- BN (P63/mmc): r2SCAN electronic permittivity by r2SCAN 3.60 [measured: electronic permittivity = 4.95 (hexagonal (hBN), in the basal plane, optical measurements)]
- praseodymium gallate (Pnma): r2SCAN electronic permittivity by r2SCAN 4.52
- Ga3SiCN3 (Pm): r2SCAN electronic permittivity by r2SCAN 5.62
- B-niobium pentoxide (C2/c): r2SCAN electronic permittivity by r2SCAN 5.64
- AgInS2 (Pna21): r2SCAN electronic permittivity by r2SCAN 6.42
- GaAl₃N₄ (Pm): r2SCAN electronic permittivity by r2SCAN 4.47
- Cs₃Ca₂Br₇ (I4/mmm): r2SCAN electronic permittivity by r2SCAN 2.74
- SbPO₂F₆ (P1̄): r2SCAN electronic permittivity by r2SCAN 2.10
- SbSiTe₃ (R3̄): r2SCAN electronic permittivity by r2SCAN 13.73
- BaZn₂O₃ (Cmc2₁): r2SCAN electronic permittivity by r2SCAN 3.98
- In2GeTe (I-42d): r2SCAN electronic permittivity by r2SCAN 14.20
- SrCa₂O₃ (P3̄m1): r2SCAN electronic permittivity by r2SCAN 3.54